Simulation summary

WPd6Ga (P4/mmm) was studied in PET-OMat-S (machine-learned potential), where its mean atomic volume equals 15.2 Å³/atom. When BaS3 (P21212) is measured, the volume is 24.16 Å³/atom (diffraction). Within DFT-r2SCAN, barium trisulfide (Aea2, no. 41) is found to have a mean atomic volume of 28.6 Å³/atom. Ba2Mg2As2O (I4/mmm, no. 139) was studied in DFT-HSE06, where its mean atomic volume equals 23.6 Å³/atom. In5Sn6 (C2/m, no. 12) was studied in DFT-r2SCAN, where its mean atomic volume equals 27.9 Å³/atom. BaSr2Mg2In2 (R-3m) was studied in DFT-r2SCAN, where its mean atomic volume equals 36.2 Å³/atom. Within DFT-r2SCAN, Ba2Cu3Se2O2 (I4/mmm, no. 139) is found to have a mean atomic volume of 18.5 Å³/atom. ordered CaCd0.5Hg0.5Ge (P-4m2, no. 115) was studied in DFT-r2SCAN, where its mean atomic volume equals 23.8 Å³/atom. Within DFT-PBEsol, ordered Ba0.5Sr1.5NiO4 (Amm2, no. 38) is found to have a mean atomic volume of 12.9 Å³/atom. Within DFT-r2SCAN, Au4In3SbO8 (R-3m, no. 166) is found to have a mean atomic volume of 15.3 Å³/atom. ordered Hf2.5Ti0.5Rh4In (P2/m, no. 10) was studied in PET-OMAD-S (machine-learned potential), where its mean atomic volume equals 16.5 Å³/atom. Within PET-MAD-S 1.6 (machine-learned potential), B5P2AsSb2 (P1, no. 1) is found to have a mean atomic volume of 14.3 Å³/atom. Ba4Mg4AsP3O2 (Amm2, no. 38) was studied in GAM, where its mean atomic volume equals 23.8 Å³/atom. Within PET-MAD-S 1.6 (machine-learned potential), Sn3Si6C (Imm2) is found to have a mean atomic volume of 21.7 Å³/atom. W2Al5 (P4/mbm, no. 127) was studied in r2SCAN+D3(BJ)-ATM, where its mean atomic volume equals 16.1 Å³/atom. Within DFT-r2SCAN, HfZrNi3 (Cmc21, no. 36) is found to have a mean atomic volume of 15.0 Å³/atom. Ti2Pd5Cu (I4/mmm, no. 139) was studied in SevenNet-l3i5 (machine-learned potential), where its mean atomic volume equals 14.9 Å³/atom. In3TeSeS2 (P-1, no. 2) was studied in PET-OMat-S (machine-learned potential), where its mean atomic volume equals 26.1 Å³/atom. TlInSc2O4 (Cm) was studied in SevenNet-l3i5+D3(BJ) (machine-learned potential), where its mean atomic volume equals 17.7 Å³/atom. Cs2MgSnS4 (I-42m, no. 121) was studied in DFT-r2SCAN, where its mean atomic volume equals 30.2 Å³/atom. In experiments on SnO2 (P42/mnm), the volume is 11.91 Å³/atom (diffraction). SnO2 (Fd-3m) was studied in PET-OMAD-S (machine-learned potential), where its mean atomic volume equals 15.0 Å³/atom. Within DFT-r2SCAN, Cs8S2TeSe (C2/m) is found to have a mean atomic volume of 50.1 Å³/atom. Within DFT-r2SCAN, Sr3SeTeS (C2/m) is found to have a mean atomic volume of 32.0 Å³/atom. W5Ir4Ni (P4/mmm, no. 123) was studied in DFT-PBEsol, where its mean atomic volume equals 14.4 Å³/atom. Within r2SCAN+D3(BJ)-ATM, NbRhAl2 (P4/mmm) is found to have a mean atomic volume of 14.8 Å³/atom.